DFT results

gamma-TiAl (P4/mmm) by DFT (PBEsol) => volume 15.8 Å³ per atom
moissanite-6H (silicon carbide), starting from P63mc structure 1 by DFT (PBEsol) => energy of formation -0.27 eV per atom [measured: formation enthalpy = -65.2 kJ/mol (6H, 298 K)]
Pt2Si (I4/mmm) by DFT (r2SCAN) => volume 15.4 Å³ per atom [measured: volume = 15.49 Å³/atom (diffraction)]
Ti2HfN3 (I4/mmm) by DFT (r2SCAN) => volume 10.3 Å³ per atom
4H-silver (P63/mmc), (0001)-plane biaxial strain: -3% by EAM (force field) => energy relative to the unstrained cell 21.18 meV/atom, mean in-plane stress, positive in tension -7.185 GPa
NbTaTi2C4 (P4/mmm) by DFT (PBEsol) (remark: doubtful; without LO-TO splitting) => top optical phonon 687 cm⁻¹
rock-salt lanthanum monosulfide (Fm-3m), (001)-plane biaxial strain: +2% by DFT (r2SCAN) => density of states within about 0.2 eV of the Fermi level 0.589 states/eV per atom, mean Fermi velocity 6.828 10⁵ m/s, Drude plasma energy (mean over directions) 5.637 eV, Drude plasma energy (in the basal plane) 5.545 eV, Drude plasma energy (along c) 5.817 eV, resistivity times mean free path, ρλ (mean over directions) 11.69 10⁻¹⁶ Ω m²
Ti3InN4 (Pm-3m) by DFT (PBEsol) => bulk modulus 259 GPa